Simulation summary

According to r²SCAN's bands with HSE06's correction to the gap (with spin-orbit coupling), Cu2Al2TeS3 [C2] (temperature: 600, carriers: holes, doping: 19) has a calculated SOC-corrected band gap of 2.37 eV.
According to HSE06, ordered Ga0.875Al0.125P [F-43m, cubic] has a calculated SOC-corrected band gap of 2.24 eV, a density of 3.88 g cm⁻³ and an E_hull (compound itself excluded from the hull) of 3 meV atom⁻¹.
At the r²SCAN's bands with HSE06's correction to the gap (with spin-orbit coupling) level, LaCoN3 [C2/m, monoclinic] (temperature: 900, carriers: electrons, doping: 19) shows a calculated SOC-corrected band gap of 1.35 eV.
According to r2SCAN, Sr2Sn [Pnma, orthorhombic] (temperature: 900, carriers: electrons, doping: 19) has a calculated SOC-corrected band gap of 0.50 eV.
At the HSE06 level, Nb2Sb24O41 [P222, orthorhombic] shows a calculated SOC-corrected band gap of 2.85 eV.
At the HSE06 (with r²SCAN's spin-orbit coupling added) level, Li2PbHfF8 [I-4, tetragonal] (gap: HSE06, wavelength: 589, thickness: 500) shows a calculated SOC-corrected band gap of 6.58 eV and a calculated band gap indirectness with SOC (E_dir − Eg) of 0.05 eV.
According to HSE06 (with r²SCAN's spin-orbit coupling added), BaTe3 [P-421m] (gap: HSE06, wavelength: 589, thickness: 500) has a calculated SOC-corrected band gap of 1.40 eV and a calculated band gap indirectness with SOC (E_dir − Eg) of 0.05 eV.
At the r²SCAN's bands with HSE06's correction to the gap (with spin-orbit coupling) level, SnWO4 [Pnna] (temperature: 900, carriers: electrons, doping: 19) shows a calculated SOC-corrected band gap of 2.04 eV. Experiment gives SnWO4 (α, orthorhombic, Pnna) a band gap of 1.7 eV.
According to r²SCAN's bands with HSE06's correction to the gap (with spin-orbit coupling), In4S3 [Pnnm, orthorhombic] (temperature: 600, carriers: holes, doping: 19) has a calculated SOC-corrected band gap of 1.03 eV.
According to HSE06, TiGe7O16 [Immm] has a calculated SOC-corrected band gap of 3.89 eV, a density of 5.97 g cm⁻³ and an E_hull (compound itself excluded from the hull) of 17 meV atom⁻¹.
At the r²SCAN's bands with HSE06's correction to the gap (with spin-orbit coupling) level, Sc2SeS2 [Immm, orthorhombic] (temperature: 600, carriers: electrons, doping: 19) shows a calculated SOC-corrected band gap of 2.10 eV.
At the r²SCAN's bands with HSE06's correction to the gap (with spin-orbit coupling) level, CaCd2O3 [Immm, orthorhombic] (temperature: 900, carriers: holes, doping: 19) shows a calculated SOC-corrected band gap of 2.10 eV.
At the r²SCAN's bands with HSE06's correction to the gap (with spin-orbit coupling) level, Y2TeSe2 [Immm, orthorhombic] (temperature: 600, carriers: holes, doping: 19) shows a calculated SOC-corrected band gap of 2.06 eV.
At the r²SCAN's bands with HSE06's correction to the gap (with spin-orbit coupling) level, orthorhombic ZnSnN2 [Pna21, orthorhombic] (temperature: 600, carriers: holes, doping: 19) shows a calculated SOC-corrected band gap of 1.36 eV.
At the HSE06 (with r²SCAN's spin-orbit coupling added) level, zavaritskite (BiOF) [P4/nmm] (gap: HSE06, wavelength: 589, thickness: 500) shows a calculated SOC-corrected band gap of 4.04 eV and a calculated band gap indirectness with SOC (E_dir − Eg) of 0.00 eV. As measured, BiOF (P4/nmm) has a band gap of 3.6 eV (matlockite (PbFCl) type).
According to r²SCANh, ordered In0.125Al0.875N [Cm, monoclinic] has a calculated SOC-corrected band gap of 4.54 eV, a density of 3.95 g cm⁻³ and an E_hull (compound itself excluded from the hull) of 46 meV atom⁻¹.
According to r²SCAN's bands with HSE06's correction to the gap (with spin-orbit coupling), chalcopyrite CuGaTe2 [I-42d, tetragonal] (temperature: 600, carriers: electrons, doping: 19) has a calculated SOC-corrected band gap of 1.21 eV. Experiment gives CuGaTe2 (I-42d) a band gap of 1.2 eV.
According to HSE06, Zn8Te7Se [F-43m] has a calculated SOC-corrected band gap of 1.57 eV.
At the derived from HSE06 and from r²SCAN's bands fitted to HSE06's (with spin-orbit coupling) level, MgCd2O3 [P-3m1] (temperature: 300, bands: hse06, carriers: holes, doping: 19) shows a calculated SOC-corrected band gap of 2.09 eV.
According to HSE06, Mg14CdZnO16 [I4/mmm, tetragonal] has a calculated SOC-corrected band gap of 4.76 eV, a density of 4.19 g cm⁻³ and an E_hull (compound itself excluded from the hull) of 34 meV atom⁻¹.
At the HSE06 level, ZrTi3Sn4O12 [I4mm, tetragonal] shows a calculated SOC-corrected band gap of 2.49 eV, a density of 5.43 g cm⁻³ and an E_hull (compound itself excluded from the hull) of 136 meV atom⁻¹.
According to HSE06, Tb7Cu3Te12 [P31m, trigonal] (remark: 4f levels left out) has a calculated SOC-corrected band gap of 0.76 eV.
At the HSE06 level, ordered Mg0.125Cd0.875O [P-6m2, hexagonal] shows a calculated SOC-corrected band gap of 1.19 eV, a density of 6.57 g cm⁻³ and an E_hull (compound itself excluded from the hull) of 40 meV atom⁻¹.
At the r²SCAN's bands with HSE06's correction to the gap (with spin-orbit coupling) level, LaVN3 [P1, triclinic] (temperature: 900, carriers: electrons, doping: 19) shows a calculated SOC-corrected band gap of 1.61 eV.
According to r²SCAN's bands with HSE06's correction to the gap (with spin-orbit coupling), Ca2P2Se6 [P21/c, monoclinic] (temperature: 600, carriers: electrons, doping: 19) has a calculated SOC-corrected band gap of 3.16 eV.
At the r2SCAN level, Cu2HgSiSe2S2 [C2] (temperature: 600, carriers: electrons, doping: 19) shows a calculated SOC-corrected band gap of 0.44 eV.
At the derived from HSE06 and from r²SCAN's bands fitted to HSE06's (with spin-orbit coupling) level, Rb5AuI4 [I4/mmm] (temperature: 300, bands: hse06, carriers: holes, doping: 19) shows a calculated SOC-corrected band gap of 3.47 eV.
At the r²SCAN's bands with HSE06's correction to the gap (with spin-orbit coupling) level, Cu2HgSiS4 [I-42m, tetragonal] (temperature: 600, carriers: holes, doping: 19) shows a calculated SOC-corrected band gap of 1.53 eV.
At the HSE06 level, ordered InAs0.875P0.125 [F-43m, cubic] shows a calculated SOC-corrected band gap of 0.42 eV.
According to r²SCANh, Ba4Ti11O26 [P1, triclinic] has a calculated SOC-corrected band gap of 3.94 eV, a density of 4.67 g cm⁻³ and an E_hull (compound itself excluded from the hull) of 23 meV atom⁻¹.
According to r²SCAN's bands with HSE06's correction to the gap (with spin-orbit coupling), Ba3Sb2P [P-62m] (temperature: 600, carriers: electrons, doping: 19) has a calculated SOC-corrected band gap of 0.69 eV.
At the derived from HSE06 and from r²SCAN's bands fitted to HSE06's (with spin-orbit coupling) level, CdAlBiTe [Pca21, orthorhombic] (temperature: 300, bands: hse06, carriers: electrons, doping: 19) shows a calculated SOC-corrected band gap of 0.45 eV.